1T-stannic selenide, 2D slab, 1 layer | PBE+D3 (remark: doubtful: it includes the strain energy of another functional's geometry) | formation energy: -0.23 eV atom⁻¹
AgAl4 in C2/m, (100) slab, 8.2 Å film | LDA | work function Φ: 4.11 eV
cubic CsCdCl3 in Pm-3m | GGA-PBE | theoretical electronic band gap: 1.71 eV; vs measured: CsCdCl3 (P63/mmc): optical gap = 4.75 eV (optical absorption)
ordered Cd0.75Mg0.25Se in R-3m, Mg_i^×, 32-atom cell | r²SCAN | DOS near EF (about ±0.4 eV): 0.087 states/eV per atom
Sc2AlN3 in P-3m1, (10-10) slab, 13.4 Å film | HSEsol | IP: 4.55 eV
WSiO4 in I-4m2, Sb_W, 1 in 4 | LDA (remark: doubtful: it includes the strain energy of another functional's geometry) | substitutional energy: 1.82 eV
TiTaC2 in R-3m, (11-20) slab, 6.2 Å film | GGA-PBE | DOS near EF (about ±0.2 eV): 0.470 states/eV per atom
stannous sulfide (SnS) in Pnma, (010) slab, 8.0 Å film | GGA-PBEsol | theoretical electronic band gap: 1.07 eV; vs measured: bulk SnS (Pnma): band gap = 1.1 eV
FeAl, (110) film, about 8 Å thick | GGA-PBE | DOS near EF (about ±0.2 eV): 0.922 states/eV per atom | spin polarization near EF: -57.16 % | maximum spin magnetic moment on a single atom: 2.015 μB
ordered Ga0.5Al0.5N in Pmc21 | GGA-PBEsol | lattice parameter a: 3.148 Å | cell length b: 5.441 Å | lattice constant c: 5.097 Å
NiFe in R-3m, (10-10) surface, 4.4 Å film | GGA-PBE | magnetization M: 1.78 μ_B/atom
zinc-blende Si0.5Ge0.5, (110) slab, 13.9 Å film, hydrogen-capped | LDA | theoretical electronic band gap: 0.79 eV; vs measured: Si0.5Ge0.5 (alloy, amorphous): optical gap = 1.43 eV (film, hydrogenated a-Si,Ge:H, about 50 at.% Ge, magnetron sputtered, Tauc plot)